First-principles data

Ba2In2AgAuSe2Te4 in Amm2, #38; PET-OMAD-S (machine-learned potential); mean atomic volume 28.4 Å³ per atom
Ba2SeTe in R3m, #160; r2SCAN meta-GGA; mean atomic volume 40.2 Å³ per atom
AgSbSn2 in P4/mmm; DFT (PBEsol); mean atomic volume 23.7 Å³ per atom
Sr2Sc in R-3m, #166; PET-MAD-S 1.6 (machine-learned potential); mean atomic volume 40.2 Å³ per atom
InGa2Bi3 in I-4m2; BLYP; mean atomic volume 38.8 Å³ per atom
Hg3S2Te in P63mc; PET-OMAD-S (machine-learned potential); mean atomic volume 28.2 Å³ per atom
BaSrCd2F8 in Cm, #8; WC; mean atomic volume 15.7 Å³ per atom
palmierite-type Ba3Nb2O8 in R-3m, #166; SevenNet-l3i5 (machine-learned potential); mean atomic volume 18.2 Å³ per atom [measured: volume 17.29 Å³/atom (diffraction)]
N (elemental nitrogen) in P6_3/mmc, #194; HSE06+D3 (remark: doubtful: two programs disagree under rVV10); mean atomic volume 21.7 Å³ per atom
BaMg2Zn2 in C2/m, #12; DFT (PBEsol); mean atomic volume 26.0 Å³ per atom
rhombohedral potassium niobium oxide; r2SCAN meta-GGA; mean atomic volume 13.0 Å³ per atom [measured: KNbO3 (P4mm): volume 12.98 Å³/atom (diffraction)]
HfZnCuAl in F-43m, #216; HISS; mean atomic volume 15.4 Å³ per atom
TaNbNi2Ga2 in P-4m2, #115; DFT (PBEsol); mean atomic volume 15.3 Å³ per atom
Ti4AuIn3 in P4/mmm; vdW-DF2; mean atomic volume 20.0 Å³ per atom
InAlB2P4 in Pmm2; r²SCAN+SOC; mean atomic volume 16.8 Å³ per atom
YNb3Al8 in R3m, #160; SOGGA; mean atomic volume 16.5 Å³ per atom
Y4N3 in I4/mmm; r2SCAN meta-GGA; mean atomic volume 17.0 Å³ per atom
β-germanium monotelluride; DFT (PBEsol); mean atomic volume 25.6 Å³ per atom [measured: volume 27.27 Å³/atom (diffraction)]
YRh2B2C in Fmmm; r2SCAN meta-GGA; mean atomic volume 12.2 Å³ per atom
BaSrScNbO6 in Cm, #8; DFT (PBEsol); mean atomic volume 13.3 Å³ per atom
WRuIr2 in Amm2; DFT (PBEsol); mean atomic volume 14.1 Å³ per atom
MgIn2Se4 (magnesium indium selenide) in Fd-3m, #227; r²SCAN0; mean atomic volume 25.5 Å³ per atom
MoRu5Si4 in P4/mmm, #123; AM05; mean atomic volume 12.6 Å³ per atom
ScZrRuCu in F-43m, #216; AM05; mean atomic volume 16.5 Å³ per atom